Q: What does revPBE+D3(BJ) give for ordered Ga$_{0.2}$Al$_{0.8}$P in Imm2, No. 44?
A: The theoretical smallest direct gap is 1.690 eV.

Task: estimate the r2SCAN result for the (100) face of B$_3$Sb$_2$As in Imm2, No. 44 (t$_{film}$ = 7.2 Å).
Answer: theoretical smallest direct gap 0.691 eV

Q: What does LDA (VWN) give for the (001) surface of CsI in Fm-3m (11.7 Å film)?
A: The theoretical smallest direct gap is 3.677 eV.
When bulk CsI (Pm-3m) is measured, the band gap is 6.2 eV.

Task: estimate the PBE0@PBE result for the (010) face of GeSiN$_2$O in Cc, No. 9 (t$_{film}$ = 5.6 Å).
Answer: theoretical smallest direct gap 4.252 eV

Q: What does LDA give for MgO in Fm-3m?
A: The theoretical smallest direct gap is 4.820 eV.
In the lab, MgO (Fm-3m) shows a band gap of 7.8 eV (rock-salt, approximate).

Q: What does r²SCAN+rVV10 give for α-SnS in Pnma, No. 62?
A: The theoretical smallest direct gap is 1.264 eV.
When it is measured, the smallest direct gap is 1.3 eV (orthorhombic, approximate).

Q: What does PBE+D3(BJ) give for SnGeSiN$_4$ in P2$_1$/m, No. 11?
A: The theoretical smallest direct gap is 1.902 eV.

Q: What does LDA give for a two-dimensional crystal of AuAsP$_2$Se$_7$ in C2, No. 5 (1 ML)?
A: The theoretical smallest direct gap is 0.687 eV.

Q: What does r2SCAN give for In$_2$Ga$_2$SSe$_3$ in Cm, No. 8?
A: The theoretical smallest direct gap is 1.093 eV.

Task: estimate the PBEsol result for the (110) face of ordered AlP$_{0.5}$As$_{0.5}$ in Pmn2$_1$, No. 31 (t$_{film}$ = 6.8 Å).
Answer: theoretical smallest direct gap 1.734 eV

Task: estimate the PBEsol result for the (110) face of zinc blende TiC (t$_{film}$ = 6.7 Å).
Answer: theoretical smallest direct gap 0.537 eV

Q: What does PBEsol give for the (110) face of CaGeN$_2$ in I-42d, No. 122 (t$_{film}$ = 3.8 Å)?
A: The theoretical smallest direct gap is 1.645 eV.

Task: estimate the PBE result for a two-dimensional crystal of PtZnO$_2$ in P4/nmm, No. 129 (3L).
Answer: theoretical smallest direct gap 0.807 eV

Task: estimate the PBE0@PBE result for Ir$_2$SbAsS$_2$ in P2$_1$, No. 4.
Answer: theoretical smallest direct gap 3.068 eV

Task: estimate the HSE06@PBE result for the (10-10) face of wurtzite AlN (t$_{film}$ = 5.4 Å).
Answer: theoretical smallest direct gap 3.856 eV
Experiment gives bulk AlN (wurtzite, P63mc) a band gap of 6.28 eV (300 K).

Q: What does PBEsol give for the (11-20) face of In$_2$NP in R3m, No. 160 (t$_{film}$ = 7.6 Å)?
A: The theoretical smallest direct gap is 0.711 eV.

Task: estimate the PBE+D3(BJ) result for a sheet of 3R-MoSe2 in R3m (3 layers).
Answer: theoretical smallest direct gap 1.396 eV
As measured, bulk MoSe2 (P63/mmc) has a smallest direct gap of 1.42 eV (bulk).

Q: What does PBE give for the (100) surface of Au4N3F3 in C2 (13.4 Å film) (remark: doubtful: the gap is so narrow that the bands may be crossed or inverted)?
A: The theoretical smallest direct gap is 0.123 eV.

Q: What does HSE06 give for LaSi$_2$TaO$_8$ in I-4m2, No. 119?
A: The theoretical smallest direct gap is 4.788 eV.

Q: What does LDA give for a sheet of rhombohedral BiI3 in R-3 (2 layers)?
A: The theoretical smallest direct gap is 2.295 eV.
When bulk BiI3 (R-3) is measured, the smallest direct gap is 1.96 eV (single crystal, spectroscopic ellipsometry).

Task: estimate the PBEsol result for the (001) face of rock salt YN (t$_{film}$ = 4.9 Å).
Answer: theoretical smallest direct gap 0.561 eV
In experiments on bulk YN (Fm-3m), the smallest direct gap is 1.45 eV (powder, optical absorption edge).

Task: estimate the r²SCAN+D4 result for the (100) surface of Ga3AsSb2 in I-4m2 (6.3 Å film).
Answer: theoretical smallest direct gap 0.508 eV

Q: What does PBE+D3(BJ) give for a two-dimensional crystal of Bi$_2$Sb$_4$Se$_3$Te$_6$ in C2/m, No. 12 (2L)?
A: The theoretical smallest direct gap is 0.503 eV.

Task: estimate the HSE06@PBE result for the (100) face of ordered Ga$_{0.2}$Al$_{0.8}$As in Imm2, No. 44 (t$_{film}$ = 4.0 Å).
Answer: theoretical smallest direct gap 2.523 eV